Calculations on monoclinic Mg₂Sc₂MoWO₈ in C2/m (uniaxially strained by +0.75% along [010]) with HSE06 (remark: not the ground state) yield an atomic volume of 11.7 Å3/atom.

Calculations on wurtzite zinc(II) sulfide in P6₃mc with r²SCAN+D3(BJ)-ATM yield an atomic volume of 19.4 Å3/atom. Experiment gives it a volume of 19.81 Å³/atom (diffraction).